DFT results

compound; space group; system; method; remark; result; observed
orthorhombic Hf2LaNaO6; Amm2, no. 38; input geometry with Cm symmetry; GGA-PBEsol; doubtful: it includes the strain energy of another functional's geometry; formation energy per atom -3.36 eV/atom; -
rhombohedral Ti2NiCoO6; R3, no. 146; -; revPBE; -; magnetic moment per atom 0.50 μB per atom; -
SiGe; P-6m2; -; DFT-LDA; -; volume 20.6 Å3/atom; -
trigonal Ga3B5N6P2; P3m1, no. 156; in the Al3B5N6P2 lattice; DFT-LDA; -; calculated band gap 0.00 eV; -
corundum-type gallia; -; -; HSE06@PBE; -; calculated direct gap Eg,dir 4.223 eV; smallest direct gap = 5.3 eV (α (corundum))
Hg3AsSe4I; -; 2D sheet, in-plane εxx = εyy = +1%; DFT-LDA; -; "E(ε) − E(0) 1.096 meV/atom; mean normal membrane stress (tension positive) 0.295 N/m"; -
monoclinic SnGe7Si4; Cm, no. 8; (010) in-plane biaxial strain of -2.25%; PET-OMat-S (machine-learned potential); -; volume 22.7 Å3/atom; -
orthorhombic VTiGe2; Pmm2, no. 25; -; SevenNet-0 (machine-learned potential); doubtful: it relaxed to a cell whose proportions differ from the given one's by over 8%; formation energy per atom -0.41 eV/atom; -
TaW2N3; P-3m1; -; SevenNet-l3i5 (machine-learned potential); -; lowest optical-branch frequency at the BZ center (negative for an imaginary mode) -121.7 1/cm; -
Ruddlesden–Popper TiLaKO4; -; (001) in-plane biaxial strain of -0.8%; SevenNet-0 (machine-learned potential); -; volume 14.5 Å3/atom; unstrained TiLaKO4 (P4/nmm): volume = 14.20 Å³/atom (298 K, diffraction)
orthorhombic MgNaHBr2; Pmmm, no. 47; under 1 GPa; GGA-PBEsol; -; calculated direct gap Eg,dir 3.906 eV; -
monoclinic Nb2TaSe6; C2/m, no. 12; (001) in-plane biaxial strain of -3%; PBE+D3(BJ); -; "electronic DOS in a window of about ±0.2 eV centered on the Fermi energy 0.409 states/eV per atom; E(ε) − E(0) 21.25 meV/atom; ⟨σ∥⟩ (tension positive) -5.574 GPa"; -
Mg6ZnO7; R-3m; +1% biaxial strain in the (11-20) plane; rigid-ion Morse (force field); -; "E(ε) − E(0) 1.995 meV/atom; ⟨σ∥⟩ (tension positive) 3.337 GPa"; -
cubic Au3Y3Sb4; I-43d, no. 220; biaxially strained by +2.4% in the (001) plane, cell otherwise fixed; GGA-PBEsol; -; "hole effective mass mh* harmonically averaged over directions 0.835 m₀; E(ε) − E(0) 16.29 meV/atom; ⟨σ∥⟩ (tension positive) 4.391 GPa"; -
monoclinic Ge2Si3; C2/m, no. 12; -; HSE06@PBE; -; calculated band gap 1.05 eV; -
orthorhombic CoFe3B2; Fmm2, no. 42; +2.4% [010] uniaxial strain; r²SCAN; -; magnetic moment per atom 1.39 μB per atom; -
orthorhombic Al2Ag3Co3; Fmmm, no. 69; -; MACE-MPA-0 (machine-learned potential); -; lowest optical-branch frequency at the BZ center (negative for an imaginary mode) -76.84 1/cm; -
monoclinic GeSi2N4; Cc, no. 9; (010) in-plane biaxial strain of +1%; GFN1-xTB (tight binding); -; volume 11.0 Å3/atom; -
orthorhombic Cu7MnSb4; Amm2, no. 38; +1% [001] uniaxial strain; GGA-PBE; -; "electronic DOS in a window of about ±0.4 eV centered on the Fermi energy 0.400 states/eV per atom; spin polarisation of the electronic states near the Fermi level -15.78 %; maximum atom-resolved spin moment 3.174 μB; E(ε) − E(0) 0.439 meV/atom; uniaxial tensile stress (negative in compression) 0.921 GPa"; -
tetragonal TiHfN2F2; P-4m2, no. 115; -; rVV10; -; conduction-band effective mass 3.15 m₀; -
trigonal Be2MgN2; P-3m1, no. 164; -; WC; -; volume 7.6 Å3/atom; volume = 7.70 Å³/atom (diffraction)
trigonal SnGe2Te3; P-3m1, no. 164; (0001) in-plane biaxial strain of +2%; GGA-PBE; -; calculated band gap 0.17 eV; -
tetragonal Zr2PbBaO6; I4mm, no. 107; -; r²SCAN; -; calculated direct gap Eg,dir 3.936 eV; -
rhombohedral Si5Ge2Sn3; R3m, no. 160; -; GGA-PBEsol; -; volume 24.4 Å3/atom; -